rock salt titanium carbide, Ca-on-Ti substitution (CaTi), on 1 of 16 sublattice sites by hybrid DFT (HSE06) → ΔE$_{sub}$ 6.7 eV
trigonal intermetallic InSnBi (P3m1, No. 156), neutral Bi vacancy (VBi), supercell of 27 atoms by DFT (r2SCAN) → DOS near E$_{F}$ (about ±0.4 eV) 0.496 states/eV per atom
rhombohedral WInTl$_{2}$O$_{3}$F$_{3}$ (R3, No. 146) by rSCAN (remark: doubtful: it includes the strain energy of another functional's geometry) → enthalpy of mixing ΔH$_{mix}$ from the R3 end members Tl$_{3}$WO$_{3}$F$_{3}$ and In$_{3}$WO$_{3}$F$_{3}$ -0.992 meV atom⁻¹
trigonal intermetallic Hf$_{3}$AuCu$_{2}$Zn$_{3}$ (P31m, No. 157), Ta-on-Hf substitution (TaHf), on 1 of 9 sublattice sites by r²SCAN+D3(BJ) → DOS near E$_{F}$ (about ±0.4 eV) 0.514 states/eV per atom
Ba3CaTe3Se (Amm2) by DFT-PBEsol (remark: doubtful) → m$_{e}$* 0.36 m_0
tetragonal PdCs$_{2}$I$_{2}$Br$_{4}$ (I4/mmm, No. 139), neutral I-on-Br antisite (IBr), supercell of 36 atoms by hybrid DFT (HSE06) → theoretical largest spacing between adjacent energy levels near the Fermi level 1.383 eV, theoretical energy of the lowest unoccupied state relative to the highest occupied state 1.383 eV
monoclinic intermetallic YPd$_{4}$Zn$_{8}$ (C2/m, No. 12), neutral Pd vacancy (VPd) (site 2 of 2), 26-atom cell, μ$_{i}$ = μ$_{i}$(pure element) by SG4 (remark: doubtful: it includes the strain energy of another functional's geometry) → defect formation enthalpy ΔH$_{f}$ 2.1 eV
MnCoGe (P63/mmc), V substituting for Mn, 16.7% V by DFT-PBEsol (remark: doubtful) → lattice constant a 4.030 angstrom, unit-cell edge length c 5.027 angstrom, ⟨d⟩ from the doped site to its 14 NNs 2.629 angstrom, relative change in volume per atom 0.614 %
triclinic GeSiC (P1, No. 1), neutral Si-on-C antisite (SiC) (site 4 of 4), supercell of 48 atoms by DFT-PBEsol → DOS near E$_{F}$ (about ±0.4 eV) 0.154 states/eV per atom
rhombohedral Al$_{3}$In$_{2}$PAs$_{4}$ (R3m, No. 160), neutral As vacancy (VAs) (next to 4 In), 40-atom cell, μ$_{i}$ = μ$_{i}$(pure element) by MACE-MPA-0 (machine-learned potential) → defect formation enthalpy ΔH$_{f}$ 1.3 eV
monoclinic AlGaBAs$_{3}$(010) (Cm, No. 8), 9.4 Å thick by DFT (r2SCAN) → ionization potential 5.3 eV
tetragonal intermetallic ScRuIn (I4mm, No. 107) by r²SCAN+D3(BJ) → volume per atom 18 Å³ per atom
B20 AlPt, Ir-on-Al substitution (IrAl), on 1 of 32 sublattice sites by DFT-PBEsol → DOS near E$_{F}$ (about ±0.4 eV) 0.272 states/eV per atom
Ba2LaHfO6 (C2/m), neutral Hf interstitial, 30-atom cell by HISS (remark: doubtful: the average over energy may be far from the value at the Fermi level itself, and can even change the other way) → DOS near E$_{F}$ (about ±0.4 eV) 0.086 states/eV per atom
Y2Sc4Ge3O2 (I4/mmm), neutral Ge vacancy (9-fold site), 33-atom cell, from the pure elements by DFT-PBEsol → defect formation enthalpy ΔH$_{f}$ 3.4 eV
tetragonal CdSe (cadmium selenide) (P4$_{2}$/mnm, No. 136), (001)-oriented surface, 8.6 Å thick by hybrid DFT (HSE06) → ionization potential 6.3 eV; vs expt.: CdSe (P63mc): ionisation energy 6.6 eV (photoemission threshold)